Calculated properties

FeCoB<sub>2</sub> [Pmn2<sub>1</sub>, No. 31], +3% biaxial strain in the (001) plane, other dimensions held by PBE -> density of states within about 0.2 eV of the Fermi level 0.611 states/eV per atom, spin polarisation near the Fermi level -66.38 %, largest spin moment on one atom 1.311 μB
BaSnCO [P3m1, No. 156] by PW91 (remark: doubtful) -> density of states within about 0.2 eV of the Fermi level 0.024 states/eV per atom
KMgNdHg [F-43m, No. 216] by PBEsol -> density of states within about 0.2 eV of the Fermi level 2.432 states/eV per atom, mean Fermi velocity 1.386 10⁵ m/s, spin polarisation near the Fermi level 60.57 %, largest spin moment on one atom 3.344 μB
Nb [Im-3m] by optB88-vdW -> density of states within about 0.2 eV of the Fermi level 1.582 states/eV per atom, mean Fermi velocity 5.445 10⁵ m/s
LaIrSi<sub>3</sub> [I4mm, No. 107], -2% biaxial strain in the (001) plane by optB88-vdW -> density of states within about 0.2 eV of the Fermi level 0.301 states/eV per atom, energy relative to the unstrained cell 10.62 meV/atom, mean in-plane stress, positive in tension -4.664 GPa
Cu<sub>2</sub>Sb<sub>2</sub>Se<sub>5</sub>, 2D sheet, -2% biaxial strain in its plane by vdW-DF-cx -> density of states within about 0.2 eV of the Fermi level 0.601 states/eV per atom
Sr<sub>2</sub>Co<sub>2</sub>O<sub>5</sub> [P4/mmm, No. 123], spins alternating (100) planes by PBE -> density of states within about 0.2 eV of the Fermi level 0.842 states/eV per atom, spin polarisation near the Fermi level 26.61 %, largest spin moment on one atom 2.209 μB, energy relative to the ferromagnetic start 158.9 meV per Co atom; vs experimental value: SrCoO2.5 (Ima2): ordered moment = 3.12 μB (for Co, give or take 0.13, the larger of two, on the octahedral site, at 10 K, by neutron diffraction, on a powder)
TiCr<sub>2</sub>Si<sub>6</sub> [C222, No. 21] by rSCAN -> density of states within about 0.2 eV of the Fermi level 0.525 states/eV per atom
anti-CdI2-type dititanium oxide by PBEsol -> density of states within about 0.2 eV of the Fermi level 0.362 states/eV per atom
Zr2MoN3 [Immm] by LDA -> density of states within about 0.2 eV of the Fermi level 0.421 states/eV per atom
RuNi<sub>2</sub>Si<sub>6</sub> [P-3m1, No. 164], +2.4% biaxial strain in the (0001) plane by PBEsol -> density of states within about 0.2 eV of the Fermi level 0.287 states/eV per atom, mean in-plane stress, positive in tension 6.633 GPa
FeS [P63/mmc] by PBE -> density of states within about 0.2 eV of the Fermi level 1.045 states/eV per atom, mean Fermi velocity 2.684 10⁵ m/s